| Crystal | Space group | Case | Method | Theoretical band gap [eV] | expt. |
|---|---|---|---|---|---|
| Cs2NaTiCl6 | Fm-3m, cubic | under 6 GPa pressure | SOGGA11 | 0.0 | - |
| ordered Sn1.5Si1.5N4 | C2, monoclinic | +1.5% strain along [001], no Poisson relaxation | HSE | 2.7 | - |
| RaAs2O6 | P-31m, trigonal | - | GGA-PBEsol | 3.2 | - |
| VPt7 | Fm-3m, cubic | under 2 GPa pressure | GGA-PBEsol | 0.0 | - |
| Hf2ZrMoO8 | P-42m, tetragonal | - | r²SCAN | 1.9 | - |
| ordered W0.75Mo0.25O3 | I4mm, tetragonal | biaxial ε∥ = -2%, (110) plane | HSE | 1.5 | - |
| RhAl | P213, cubic | lattice parameters set to PdAl values | DFT-LDA | 0.0 | - |
| Rb2WClI2Br3 | Fmm2 | +1% uniaxial strain along [100], other dimensions held | GGA-PBEsol | 0.0 | - |
| MgZnCo4S8 | F-43m, cubic | - | Hartree-Fock | 9.4 | - |
| ordered Sn0.5Ge1.5C | P3m1, trigonal | - | MVS | 0.0 | - |
| C6H4F8N2O6 | P-1, triclinic | biaxial ε∥ = +1.6%, (100) plane | evGW@r²SCAN | 10.5 | - |
| Na2MnSiSe4 | P-4, tetragonal | - | GW (G₀W₀@r²SCAN) | 3.2 | - |
| Hf2ZrGeSe8 | Cmmm, orthorhombic | - | rSCAN | 0.0 | - |
| Fe5Pt4Ni | P4/mmm | -0.75% uniaxial strain along [001] | HSE12s | 0.0 | - |
| Ga2AlAs2P | Imm2, orthorhombic | - | GGA-PBEsol | 1.3 | - |
| Be3Zn4S5Se2 | R3m | +4.5% shear strain between [1-100] and [0001] | HSE | 3.8 | - |
| ordered Sc0.8Ga0.2N | I-4m2, tetragonal | - | HSE12 | 3.7 | - |
| Ti4W5 | P-3m1, trigonal | under biaxial strain of +2% in the (10-10) plane, other dimensions fixed | HSE03 | 0.0 | - |
| HfTi2C4 | Immm, orthorhombic | lattice parameters set to HfTi2B4 values | r²SCAN | 0.0 | - |
| PNO2F6 | C2/m, monoclinic | biaxial ε∥ = +2%, (001) plane | HSE06+D3 | 5.7 | - |
| 4H-GaSe | - | [1-100], [11-20] shear strain component = +4.5% | rev-vdW-DF2 | 0.7 | GaSe (P63mc): band gap = 2.3 eV (film, 3 layers, 77 K, scanning tunnelling spectroscopy) |
| SrMnNiGa2 | C2, monoclinic | - | HISS | 0.0 | - |
| Y2Cu4As5 | I4/mmm, tetragonal | +1.6% strain along [110], no Poisson relaxation | HISS | 0.0 | - |
| Nb4PbC2 | R-3m, rhombohedral | lattice parameters set to Nb4GaC2 values | HSEsol | 0.0 | - |
| MgCd2Hg2Se5 | C2221, orthorhombic | - | HSE | 1.1 | - |
| wurtzite-derived Zn2PN3 | - | - | DSH | 4.6 | band gap = 3.7 eV (powder, diffuse reflectance) |
| NaNCO | R3m, rhombohedral | under 8 GPa pressure | HSE06@PBE | 6.1 | - |
| Cd3S2Te | Cm | Imm2 order | B1WC | 1.4 | - |
| V2MoTiN4 | P-6m2, hexagonal | - | PBEsol+DMFT | 0.0 | - |
| NbS2 | R-3m, rhombohedral | +4.5% axial strain in the [1-100] direction | OFR2 | 0.0 | unstrained NbS2 (P63/mmc): band gap = 0 eV (a metal, no gap) |
| VCrMnGe | F-43m, cubic | -1.2% axial strain in the [110] direction | PBEsol+DMFT | 0.0 | - |
| BaSrMg2In6 | C222, orthorhombic | under biaxial strain of -4.5% in the (001) plane, other dimensions fixed | HSE | 0.0 | - |